DFT results

| compound | space group | theory | remark | result | experiment |
|---|---|---|---|---|---|
| chalcopyrite cadmium germanium arsenide | - | r2SCAN | - | elastic constant C44 41.83 GPa; Poisson's ratio (Hill average) 0.285; longitudinal speed of sound in a polycrystal 4.320 km/s; transverse speed of sound in a polycrystal 2.370 km/s; elastic Debye temperature 267.9 K | C44 42.1 GPa (tetragonal, single crystal, 298 K), Poisson's ratio 0.315, longitudinal speed of sound 3.78 km/s, Debye temperature 240.9 K (chalcopyrite, calorimetric, extrapolated to 0 K) |
| Au$_2$CuZn$_4$ | R$\bar{3}$m | PET-OMat-S (machine-learned potential) | - | elastic constant C44 10.72 GPa; Poisson's ratio (Hill average) 0.450; longitudinal speed of sound in a polycrystal 3.236 km/s; transverse speed of sound in a polycrystal 0.977 km/s; elastic Debye temperature 130.4 K | - |
| Mg$_3$MnO$_4$ | I4/mmm | rigid-ion Morse (force field) | not the ground state | elastic constant C44 96.75 GPa; Poisson's ratio (Hill average) 0.250; longitudinal speed of sound in a polycrystal 8.377 km/s; transverse speed of sound in a polycrystal 4.836 km/s; elastic Debye temperature 745.0 K | - |
| KZn4Bi3 | R-3m, #166 | PET-OMat-S (machine-learned potential) | - | elastic constant C44 3.03 GPa; highest zone-centre vibration of the computed cell 147.6 cm⁻¹; Poisson's ratio (Hill average) 0.397; longitudinal speed of sound in a polycrystal 2.215 km/s; transverse speed of sound in a polycrystal 0.915 km/s; elastic Debye temperature 99.20 K | - |
| Fe$_4$Co$_3$Ni$_9$ | P$\bar{4}$m2 | EAM (force field) | - | elastic constant C44 112.0 GPa; Poisson's ratio (Hill average) 0.321 | - |
| Sc$_4$TiN$_4$ | I4/m | PET-OMat-S (machine-learned potential) | - | elastic constant C44 109.5 GPa; Poisson's ratio (Hill average) 0.215; longitudinal speed of sound in a polycrystal 8.684 km/s; transverse speed of sound in a polycrystal 5.234 km/s; elastic Debye temperature 743.1 K | - |
| LaPdNiSb$_2$ | P4/nmm | PET-OMat-S (machine-learned potential) | - | elastic constant C44 27.54 GPa; Poisson's ratio (Hill average) 0.363; longitudinal speed of sound in a polycrystal 3.965 km/s; transverse speed of sound in a polycrystal 1.838 km/s; elastic Debye temperature 221.2 K | - |
| RbNa$_2$Au$_3$Bi$_2$ | R$\bar{3}$m | SOGGA11 | - | elastic constant C44 17.66 GPa; Poisson's ratio (Hill average) 0.249; longitudinal speed of sound in a polycrystal 2.239 km/s; transverse speed of sound in a polycrystal 1.295 km/s; elastic Debye temperature 138.4 K | - |
| Hg5SeTe4 | I-4 | PET-MAD-S 1.6 (machine-learned potential) | - | elastic constant C44 18.93 GPa; highest zone-centre vibration of the computed cell 153.7 cm⁻¹; Poisson's ratio (Hill average) 0.366; longitudinal speed of sound in a polycrystal 2.675 km/s; transverse speed of sound in a polycrystal 1.229 km/s; elastic Debye temperature 126.8 K | - |
| ScZr$_8$ | P6/mmm | PET-MAD-S 1.6 (machine-learned potential) | - | elastic constant C44 35.88 GPa; Poisson's ratio (Hill average) 0.248; longitudinal speed of sound in a polycrystal 4.972 km/s; transverse speed of sound in a polycrystal 2.879 km/s; elastic Debye temperature 333.2 K | - |
| Y$_2$ZrRh$_3$ | P$\bar{3}$m1 | PET-OMat-S (machine-learned potential) | - | elastic constant C44 35.25 GPa; Poisson's ratio (Hill average) 0.366; longitudinal speed of sound in a polycrystal 4.521 km/s; transverse speed of sound in a polycrystal 2.078 km/s; elastic Debye temperature 259.4 K | - |
| CaLaCo4Ge4 | P4/mmm | PET-OMat-S (machine-learned potential) | - | elastic constant C44 67.02 GPa; Poisson's ratio (Hill average) 0.261; longitudinal speed of sound in a polycrystal 4.990 km/s; transverse speed of sound in a polycrystal 2.838 km/s; elastic Debye temperature 366.2 K | - |
| CdHg$_3$S$_2$Te$_2$ | R3m | Stillinger-Weber (force field) | - | elastic constant C44 17.66 GPa; Poisson's ratio (Hill average) 0.341; longitudinal speed of sound in a polycrystal 3.204 km/s; transverse speed of sound in a polycrystal 1.574 km/s; elastic Debye temperature 171.1 K | - |
| BaMgAu$_2$Ga | I$\bar{4}$m2 | PET-MAD-S 1.6 (machine-learned potential) | doubtful: it relaxed to a cell whose proportions differ from the given one's by over 8% | elastic constant C44 26.17 GPa; Poisson's ratio (Hill average) 0.363; longitudinal speed of sound in a polycrystal 3.084 km/s; transverse speed of sound in a polycrystal 1.431 km/s; elastic Debye temperature 166.8 K | - |
| stannite CuZn2InS4 | I-42m | PBEsol | - | elastic constant C44 43.89 GPa; Poisson's ratio (Hill average) 0.327; longitudinal speed of sound in a polycrystal 5.111 km/s; transverse speed of sound in a polycrystal 2.591 km/s; elastic Debye temperature 318.5 K | CuZn2InS4 (sphalerite, cation-disordered, F-43m): Debye temperature 296 K (ceramic, calorimetric, heat capacity) |
| Bi$_6$O$_8$S | R$\bar{3}$ | MACE-MPA-0 (machine-learned potential) | - | elastic constant C44 20.79 GPa; Poisson's ratio (Hill average) 0.204 | - |